Computed values

In experiments on unstrained ZnS (F-43m), the highest zone-centre phonon is 277 cm⁻¹ (Raman scattering at room temperature). Within PBE, zinc-blende ZnS (+3% (001) biaxial strain, out-of-plane dimension fixed) (remark: without LO-TO splitting) is found to have a highest zone-center phonon of 236 cm-1.

RbZnF3 (Pm-3m) (on the lattice of RbCdF3) was studied in PBEsol (remark: without LO-TO splitting), where its highest zone-center phonon equals 226 cm-1.

Within PBEsol, a two-dimensional (2D) nanosheet of VSe2 (vanadium diselenide) (strained +2.4% along both in-plane axes) (remark: not the ground state; without LO-TO splitting) is found to have a highest zone-center phonon of 347 cm-1.

TiRbOSe (Pmm2, no. 25) was studied in MACE-MPA-0 (machine-learned potential) (remark: without LO-TO splitting), where its highest zone-center phonon equals 356 cm-1.

Sc2RhLi (Fm-3m, no. 225) was studied in SevenNet-0 (machine-learned potential) (remark: without LO-TO splitting), where its highest zone-center phonon equals 326 cm-1.

Within PBE, SiGeO4 (Cmmm, no. 65) (remark: without LO-TO splitting) is found to have a highest zone-center phonon of 846 cm-1.

Within LDA, B4P2AsSb (Pmm2, no. 25) (remark: without LO-TO splitting) is found to have a highest zone-center phonon of 747 cm-1.

Experiment gives unstrained InSb (F-43m) a highest zone-centre phonon of 179.5 cm⁻¹ (300 K, THz-TDS and far-FTIR reflectivity). wurtzite indium antimonide (+1% (11-20) biaxial strain, out-of-plane dimension fixed) was studied in MACE-MPA-0 (machine-learned potential) (remark: without LO-TO splitting), where its highest zone-center phonon equals 168 cm-1.

When unstrained InP (zinc blende (B3), F-43m) is measured, the highest zone-centre phonon is 306.9 cm⁻¹ (confocal micro-Raman). Within PBE, InP (indium phosphide) (P63mc, no. 186) (in the unit cell of InAs) (remark: without LO-TO splitting) is found to have a highest zone-center phonon of 269 cm-1.

Within PBE, Pd5Ba (P6/mmm, no. 191) (remark: without LO-TO splitting) is found to have a highest zone-center phonon of 214 cm-1.

Within PET-OMat-S+D3(BJ) (machine-learned potential), HfSSe (P2/m, no. 10) (+2.25% (100) biaxial strain, out-of-plane dimension fixed) (remark: without LO-TO splitting) is found to have a highest zone-center phonon of 304 cm-1.

α-strontium disilicide (-1.5% biaxial strain parallel to (111)) was studied in PET-OMat-S (machine-learned potential) (remark: without LO-TO splitting), where its highest zone-center phonon equals 420 cm-1.